{"compound": "W3Mo3Co7", "space_group": "R3m", "system": "+3% uniaxial strain along [0001]", "method": "DFT-PBE", "density of states within about 0.4 eV of the Fermi level [states/eV per atom]": 1.178, "spin polarisation near the Fermi level [%]": -4.54, "largest spin moment on one atom [μB]": 0.854}
{"compound": "NbScGe2", "space_group": "Pmn2_1, orthorhombic", "system": "+0.75% biaxial strain parallel to (100)", "method": "DFT-PBE", "energy relative to the unstrained cell [meV/atom]": 1.148, "mean in-plane stress, positive in tension [GPa]": 1.473}
{"compound": "Ag2Co3Ce", "space_group": "P6/mmm, hexagonal", "method": "DFT-PBE", "remark": "doubtful", "net moment [μB per atom]": 0.50}
{"compound": "lithium niobite (NbLiO2)", "system": "+3% biaxial strain parallel to (0001)", "method": "PBE0@PBE", "calculated band gap [eV]": 2.79}
{"compound": "LuSbBi", "space_group": "C2", "method": "rSCAN", "density of states within about 0.4 eV of the Fermi level [states/eV per atom]": 0.335}
{"compound": "Li2TaNbO6", "space_group": "Fm-3m", "system": "at 5 GPa", "method": "DFT-r2SCAN", "volume [Å³ per atom]": 11.9}
{"compound": "MgO", "space_group": "Fm-3m, cubic", "method": "PBE+D3(BJ)", "remark": "without LO-TO splitting", "top optical phonon [cm⁻¹]": 404, "measured": "highest zone-centre phonon = 396 cm⁻¹ (rocksalt, single crystal, 300 K, infrared spectroscopic ellipsometry)"}
{"compound": "InCsSeTe", "space_group": "Fmmm, orthorhombic", "method": "PET-OMAD-S (machine-learned potential)", "energy of formation [eV per atom]": -0.80}
{"compound": "CrY2CaO6", "space_group": "R-3, rhombohedral", "system": "at a pressure of 4 GPa", "method": "PET-OMat-S (machine-learned potential)", "volume [Å³ per atom]": 12.7}
{"compound": "CdSn2CuO4", "space_group": "Pm, monoclinic", "method": "MACE-MPA-0 (machine-learned potential)", "energy of formation [eV per atom]": -1.09}
{"compound": "Fe2Mn", "space_group": "C2/m, monoclinic", "system": "-1.6% biaxial strain parallel to (010)", "method": "DFT-PBEsol", "density of states within about 0.4 eV of the Fermi level [states/eV per atom]": 1.189, "largest spin moment on one atom [μB]": 1.318, "mean in-plane stress, positive in tension [GPa]": -5.822}
{"compound": "Ta5NbN3", "space_group": "Cm", "method": "DFT-r2SCAN", "energy of formation [eV per atom]": -1.05}